Calculated properties

orthorhombic HfZr2Rh2NiAl3 (space group No. 38); r2SCAN+rVV10; volume 16.5 Å^3/atom
RhPt3 (space group I4/mmm), (100) surface, 9.7 Å film; HSE12s; average DOS within approximately ±0.2 eV of the Fermi level 1.172 states/eV per atom
rhombohedral PbSnO3 (space group No. 148); BEEF-vdW; calculated largest energy gap near the Fermi level 3.335 eV; calculated gap between the highest occupied and lowest unoccupied levels 3.335 eV; vs lab value: PbSnO3 (Fd-3m): band gap 2.8 eV (powder, UV-vis diffuse reflectance)
triclinic Ba6Cu3Al2Ga19 (space group No. 1), close pair; rev-vdW-DF2 (remark: doubtful); average DOS within approximately ±0.4 eV of the Fermi level 0.349 states/eV per atom
rhombohedral Cs2NaCoF6 (space group No. 166), Ca_Na defect, 1 in 4; DFT (r2SCAN); lattice constant a 6.264 Å; c-axis length 30.27 Å; average distance from the dopant site to its 6 nearest neighbors 2.248 Å; change in cell volume per atom 1.061 %
monoclinic Ti8PdSi2Sb4 (space group No. 5), neutral v_Si defect, 30-atom cell; DFT (r2SCAN); average outward displacement of the defect's nearest neighbors -0.040 Å; max. displacement of host atoms 0.126 Å
Sc2S (space group P4/nmm); SevenNet-l3i5 (machine-learned potential); volume 20.2 Å^3/atom
(11-20)-oriented trigonal TiTaW surface (space group No. 156), 9.0 Å film; EAM (force field); surface energy σ 1.90 J m⁻²
tetragonal Hf8Co4Cu3Rh (space group No. 139); PET-OMat-S (machine-learned potential); S-wave velocity of the polycrystalline material 1.707 km/s; Debye characteristic temperature from elastic data 226.0 K
tetragonal Ag8In (space group No. 139); vdW-DF2; calculated bandgap 0.00 eV
(11-20)-oriented rhombohedral RuPtAl4 surface (space group No. 166), 4.1 Å film; DFT (r2SCAN); workfunction 4.40 eV
tetragonal TiTaWRu (space group No. 99); PET-MAD-S 1.6 (machine-learned potential); bulk modulus 190 GPa
(110)-oriented tetragonal Cr2Co surface (space group No. 139), 8.5 Å film; DFT (PBEsol); workfunction 4.68 eV
orthorhombic Sc3Au3Zn2Sn (space group No. 38); AM05; average DOS within approximately ±0.4 eV of the Fermi level 0.489 states/eV per atom
(001)-oriented monoclinic Y4RhNi surface (space group No. 15), 10.1 Å film; PET-OMat-S (machine-learned potential); surface energy σ 0.93 J m⁻²
monoclinic BiSeI (space group No. 11), 2D slab, 2 layers; HSE12; calculated minimum direct energy gap 2.682 eV; vs lab value: BiSeI (Pnma): smallest direct gap 1.39 eV (film, room-temperature photoluminescence peak)
tetragonal Ti4MnRh3 (space group No. 123); rev-vdW-DF2 (remark: doubtful: the cells may differ in a second way, such as a distortion that only some of them made, so their differences needn't come from the stated change); average DOS within approximately ±0.4 eV of the Fermi level 0.877 states/eV per atom
monoclinic Hf2S3Te (space group No. 12), 2D slab, 2 layers; r2SCAN+D3(BJ); cleavage energy 0.35 J m⁻²
(101)-oriented tetragonal AgTaO3 surface (space group No. 127), 8.0 Å film; hybrid DFT (HSE06); E_vac − E_CBM 3.56 eV
LaZnPO (space group P4/nmm), (100) surface, 6.0 Å film; DFT (r2SCAN); E_vac − E_CBM 2.95 eV
tetragonal SrSnS2F (space group No. 129); DFT (r2SCAN); lattice constant a 3.905 Å; c-axis length 14.07 Å; density 4.481 g/cm3; mean nearest-neighbour distance 2.503 Å; closest atom–atom distance 2.407 Å
monoclinic Ta2Ni5 (space group No. 15), neutral Ta_i defect, 28-atom cell; hybrid DFT (HSE06); average DOS within approximately ±0.4 eV of the Fermi level 0.434 states/eV per atom
monoclinic Ga4Al4N7P (space group No. 8), neutral v_N defect (site 2 of 7), 32-atom cell; DFT (r2SCAN); calculated gap between the highest occupied and lowest unoccupied levels 0.000 eV
KCrS2 (space group P-3m1); HSEsol; highest spin magnetic moment among all atomic sites 3.089 Bohr magnetons; vs lab value: KCrS2 (R-3m): ordered moment 3.04 μB (powder, for Cr, neutron diffraction)
trigonal ZrTaSe4 (space group No. 164), S_Se defect (next to 3 Ta), 1 in 16; rVV10; average DOS within approximately ±0.4 eV of the Fermi level 0.401 states/eV per atom
tetragonal Ni4AuGa3 (space group No. 123), neutral Au_Ni defect, 32-atom cell, from the pure elements; hybrid DFT (HSE06) (remark: doubtful: it includes the strain energy of another functional's geometry); formation energy E_f 1.11 eV
tetragonal Sc4Rh3Cu (space group No. 123), neutral v_Cu defect, 32-atom cell, from the pure elements; DFT (r2SCAN) (remark: doubtful); formation energy E_f 1.20 eV
tetragonal TiNb2WCo2 (space group No. 107); DFT (r2SCAN) (remark: doubtful: the cell and its end members may not have kept one structure); enthalpy of mixing ΔH_mix from the P4/mmm end members Ti3WCo2 and Nb3WCo2 96.54 meV per atom
monoclinic Ru3CoNi2 (space group No. 8); DFT (PBEsol); lowest zone-center optical phonon frequency (negative if imaginary) 145.5 cm^-1
monoclinic TaNb4Si3 (space group No. 15), neutral Nb_Ta defect, 32-atom cell, from the pure elements; vdW-DF-cx (remark: doubtful: it includes the strain energy of another functional's geometry); formation energy E_f -0.10 eV
Ta5Ni8 (space group R-3m), (10-11) surface, 4.1 Å film; hybrid DFT (HSE06); average DOS within approximately ±0.2 eV of the Fermi level 0.852 states/eV per atom
cubic Ta3Ag (space group No. 223); AM05; calculated bandgap 0.00 eV